We ran PET-OMAD-S (machine-learned potential) on Ta8Al in I4/mmm (remark: without LO-TO splitting) and found that its top zone-centre optical mode is 311 cm-1. When barium calcium gallium oxide (BaCaGa4O8) in Imm2 (at 10 GPa) is calculated with DFT-r2SCAN (remark: without LO-TO splitting), the top zone-centre optical mode is 822 cm-1. We ran PET-OMat-S (machine-learned potential) on intermetallic Ti3Mo2Cu in P4/mmm (remark: without LO-TO splitting) and found that its top zone-centre optical mode is 282 cm-1. When rubidium sodium gold oxide (Rb2NaAuO) in P4/mmm is calculated with MACE-MPA-0 (machine-learned potential) (remark: without LO-TO splitting), the top zone-centre optical mode is 410 cm-1. We ran MACE-MPA-0 (machine-learned potential) on intermetallic La2IrAg in P4/mmm (remark: without LO-TO splitting) and found that its top zone-centre optical mode is 129 cm-1. We ran DFT-r2SCAN on Cu3AgCl4 in I-42m (+1.6% biaxial strain in the (001) plane) (remark: without LO-TO splitting) and found that its top zone-centre optical mode is 242 cm-1. We ran SevenNet-l3i5 (machine-learned potential) on intermetallic TaW2Mo in C2/m (remark: without LO-TO splitting) and found that its top zone-centre optical mode is 210 cm-1. When titanium rhodium phosphide (TiRhP) in F-43m is calculated with PET-OMat-S (machine-learned potential) (remark: without LO-TO splitting), the top zone-centre optical mode is 278 cm-1. We ran DFT (LDA) on intermetallic TiOsCoGa in F-43m (remark: without LO-TO splitting) and found that its top zone-centre optical mode is 265 cm-1. We ran DFT-PBEsol on ordered W0.75Mo0.25C in Amm2 (remark: without LO-TO splitting) and found that its top zone-centre optical mode is 727 cm-1. We ran r2SCAN+D3(BJ) on carbon ditelluride in R-3c (remark: without LO-TO splitting) and found that its top zone-centre optical mode is 1142 cm-1. We ran GFN1-xTB (tight binding) on silicon carbide in C2/m (remark: without LO-TO splitting) and found that its top zone-centre optical mode is 872 cm-1. In experiments on SiC (3C (zinc blende), F-43m), the highest zone-centre phonon is 797.5 cm⁻¹ (292 K, FTIR reflectance).